When a (001) slab of WNiSi (space group Pnma) (13.9 Å film) is calculated with r2SCAN, the theoretical bandgap energy is 0.00 eV.
We ran PBEsol+D3 on Si_P (site 2 of 3) in In7P3AsSb3 (space group Cm) (1 in 9) and found that its theoretical ε(lowest unoccupied) − ε(highest occupied) is 0.000 eV.
We ran PBEsol on MgHfAs2 (space group R3m) and found that its minimum optical phonon frequency ω_min at the Γ point (imaginary modes negative) is 123.0 1/cm.
We ran PET-OMat-S (machine-learned potential) on a (110) slab of MgScCuZn (space group F-43m) (4.5 Å film) and found that its surface energy per unit area is 1.13 J m⁻².
We ran PBEsol on Cr_Nb in Nb2MoCo (space group Fm-3m) (1 in 16) and found that its density of states within about 0.4 eV of the Fermi energy is 0.824 states/eV per atom, its spin polarisation in the vicinity of the Fermi level is 24.80 %, its total spin magnetic moment of the cell is 9.687 μB and its highest spin moment of any atom is 1.915 μB.
We ran optB88-vdW on Au3AgBi2In2 (space group Pmmm) and found that its theoretical bandgap energy is 0.00 eV.
We ran LDA on Ca3InN3 (space group P63/m) and found that its theoretical min. direct gap is 0.875 eV.
When an atomically thin sheet of InSbTe3 (space group Pnma) (2 layers) is calculated with HISS, the theoretical bandgap energy is 1.16 eV.
When a (111) slab of L12 Pt3In (space group Pm-3m) (4.6 Å film) is calculated with HSE06, the vacuum work function is 5.00 eV.
When neutral Ga_As (site 4 of 4) in Ga3B5N4As4 (space group Cm) (32-atom cell) is calculated with rMS-RPBEl, the density of states within about 0.4 eV of the Fermi energy is 0.061 states/eV per atom.
We ran HSE06 on niobium diboride (NbB2) (space group P63/mmc) and found that its theoretical bandgap energy is 0.00 eV. In the lab, NbB2 (P6/mmm) shows a band gap of 0 eV (a metal, no gap).
When a (010) slab of Hf2Se3 (space group C2/c) (11.1 Å film) is calculated with HSE06, the theoretical bandgap energy is 0.00 eV.
We ran HSE06 on Ga substituting for Al in InAlB4N6 (space group P3m1) (1 in 4) and found that its theoretical largest E_g near the Fermi energy is 1.177 eV and its theoretical ε(lowest unoccupied) − ε(highest occupied) is 1.177 eV.
When a (110) slab of LiMgPtSb (space group F-43m) (9.1 Å film) is calculated with HSE06, the vacuum work function is 2.46 eV.
We ran r2SCAN on V8O (space group P42/mnm) and found that its theoretical bandgap energy is 0.00 eV.
We ran SevenNet-0 (machine-learned potential) on TiNb2V (space group F-43m) and found that its cell volume per atom is 16.8 Å³ per atom.
When Al substituting for Ge in K2MnGeF6 (space group R-3) (1 in 4) is calculated with r2SCAN+rVV10 (remark: doubtful: it includes the strain energy of another functional's geometry), the ΔE_sub is -3.26 eV.
When a (110) slab of MgLaZnIn (space group F-43m) (10.2 Å film) is calculated with r2SCAN+SOC (remark: doubtful: it includes the strain energy of another functional's geometry), the surface energy per unit area is 0.81 J m⁻².
We ran HSE06 on the (11-20) surface of Tl2GeF6 (space group P-3m1) (5.8 Å film) and found that its ionisation energy is 8.16 eV.
When neutral Vac_Zn in ordered Mg0.2Zn0.8 (space group C2/m) (30-atom cell) is calculated with N12, the density of states within about 0.4 eV of the Fermi energy is 0.327 states/eV per atom.
When FeCo4Ni2 (space group Cm) is calculated with r2SCAN, the net magnetization is 1.62 μB per atom.
We ran r2SCAN+rVV10 on ordered RuGe0.5Si0.5 (space group Fm-3m) and found that its density of states within about 0.4 eV of the Fermi energy is 0.170 states/eV per atom.
When the (110) surface of Fe6CoPt2Ni (space group P4mm) (3.8 Å film) is calculated with r2SCAN, the net magnetization is 2.23 μB per atom.
We ran SCAN on neutral P_As (site 1 of 4) in In2GaPAs2 (space group Pm) (24-atom cell, from the pure elements) (remark: doubtful: it includes the strain energy of another functional's geometry) and found that its defect formation enthalpy ΔH_f is -0.06 eV.